Benchmark for α-Cu7PSe6

Volume: lab: 18.37 Å³/atom (diffraction) | calculated: r²SCAN 18.41 Å³/atom